Calculated properties

formula & space group & system & theory & remark & result & measured \\
\hline
tetragonal Sr2RuSnO6 & P4/mmm & - & MACE-MPA-0 (machine-learned potential) & - & C44 63.30 GPa; Poisson's ratio from the Hill-averaged bulk and shear moduli 0.300; speed of sound (longitudinal, polycrystalline) 6.305 km s⁻¹; transverse elastic wave velocity in the polycrystal 3.372 km s⁻¹; Debye temperature derived from elastic moduli 473.1 K & - \\
TlCl & Fm$\bar{3}$m & +2.25% shear strain between [110] and [001] & DFT-LDA & - & calculated VBM–CBM gap 2.2 eV & unstrained TlCl (Pm-3m): band gap 3.22 eV (indirect) \\
trigonal Te & - & -1% biaxial strain in the (0001) plane & GGA-PBE & - & average volume per atom 35 Å³/atom & unstrained Te (P3121): volume 34.00 Å³/atom (diffraction) \\
ZrPtS4 & - & sheet, +2% uniaxial strain in its plane, at right angles to a shortest lattice vector, other dimensions held & GGA-PBEsol & without LO-TO splitting & highest optical phonon frequency at Γ 327 cm⁻¹ & - \\
Tb$_3$Cr$_3$Ag & Pnma & - & GGA-PBE & - & length of lattice vector a 17.35 angstrom; cell length b 3.519 angstrom; cell length c 10.01 angstrom & - \\
NiPtAg$_6$Cu$_8$ & Pm & -1.2% biaxial strain in the (010) plane & GGA-PBEsol & - & average volume per atom 13 Å³/atom & - \\
ordered Hf$_{0.5}$Ti$_{0.5}$C & C2/m & - & PET-OMAD-S (machine-learned potential) & - & average volume per atom 11 Å³/atom & - \\
ScCrH$_2$ & Pmmm & +2% uniaxial strain along [001] & MACE-MPA-0 (machine-learned potential) & - & average volume per atom 11 Å³/atom & - \\